DFT results

PBEsol gives Al8AsP3Sb4 (R3m) a calculated smallest direct gap of 0.336 eV.
PET-MAD-S 1.6 (machine-learned potential) predicts that HfZrTi2Si4 (Pmmm) has a volume of 16.1 Å³ per atom.
PBE predicts that B2 CoAl (Pm-3m) has an elastic Debye temperature of 616.4 K. Experiment gives CoAl (Pm-3m) a Debye temperature of 630 K (calorimetric, adiabatic low-temperature calorimetry).
LDA predicts that Ga2Al2SiO8 (Cm) has a hole mass (harmonic mean over directions) of 3.506 m_e.
PET-OMAD-S (machine-learned potential) predicts that Cd3S2Se (P3m1) ((10-10) biaxial strain, ε = -2%) has an energy relative to the unstrained cell of 4.787 meV/atom and a mean in-plane stress, positive in tension of -1.490 GPa.
MACE-MPA-0 (machine-learned potential) gives ordered Cd0.75Hg0.25Te (Cm) a volume of 36.9 Å³ per atom.
LDA gives wurtzite CuCl (P63mc) a calculated smallest direct gap of 0.501 eV. In experiments on CuCl (zincblende, F-43m), the band gap is 3.4 eV.
PBEsol predicts that ordered Hf0.25Zr0.75S2 (P1) has a formation energy of -1.56 eV per atom.
LDA predicts that marcasite-type RuSb2 has a volume of 21.1 Å³ per atom. In the lab, RuSb2 (Pnnm) shows a volume of 21.05 Å³/atom (diffraction).
PBEsol predicts that HfZr2O6 (I4/mmm) (at 6 GPa) has a mean electron effective mass of 0.78 electron masses.
PET-OMat-S (machine-learned potential) gives CoFe (R-3m) (started as CuPt type) an energy relative to the R-3m structure of -13.15 meV/atom.
LDA predicts that Si2CGe (P-6m2) (at 2 GPa) has a volume of 17.9 Å³ per atom.